Calculated properties

| crystal | symmetry | case | method | result | lab value |
|---|---|---|---|---|---|
| rock-salt YbS | Fm-3m | - | PBE | a 5.582 angstrom | a = 5.696 Å (cubic) |
| La2MgTiO6 | P21/c | - | LAK | computed smallest direct band-gap energy Eg,dir 3.79 eV | - |
| rock-salt baria | Fm-3m, no. 225 | geometry optimized with r2SCAN | G0W0 and the Bethe-Salpeter equation, for the lowest exciton, which may be dark or indirect | computed Eg^opt 3.50 eV | band gap = 4.2 eV (single crystal) |
| tin hexaselenohypodiphosphate (Sn₂P₂Se₆) | P2₁/c, no. 14 | - | r²SCAN+D4 | enthalpy of formation -0.3 eV atom⁻¹ | - |
| A15 Cr₃Ga | - | - | PBE0 | Cr spin moment 3.46 Bohr magnetons | - |
| A15 vanadium-gallium | - | - | r²SCAN+rVV10 | longitudinal sound speed 5.89 km s⁻¹; transverse sound velocity 3.18 km s⁻¹; θD 441 K | Debye temperature = 310 K (A15, calorimetric) |
| chalcopyrite silver gallium disulfide | - | geometry optimized with r2SCAN | LC-ωPBE | computed smallest direct band-gap energy Eg,dir 7.17 eV | band gap = 2.76 eV (298 K) |
| auric chloride (AuCl₃) | P2₁/c, no. 14 | - | HSE06 | computed energy gap 2.8 eV | - |
| Ti5Si3 | P63/mcm | - | r²SCANh | stiffness matrix element C33 306 GPa; stiffness matrix element C44 110 GPa; stiffness matrix element C66 97.1 GPa | C33 = 268 GPa (hexagonal Ti5Si3, 298 K), C44 = 93 GPa (hexagonal Ti5Si3, 298 K), C66 = 89.3 GPa (single crystal, rectangular parallelepiped resonance) |
| β-sodium ferrite | - | - | HSEsol | computed smallest direct band-gap energy Eg,dir 4.63 eV | - |
| AgCd₂GaS₄ | Pmn2₁, no. 31 | - | AM05 | a 8.097 angstrom; lattice parameter b 6.907 angstrom; c-axis length 6.588 angstrom | a = 8.139, b = 6.939, c = 6.601 Å (on the paper's own axes) |
| LaB4 | P4/mbm | - | HSE06+D3 | enthalpy of formation -0.7 eV atom⁻¹ | - |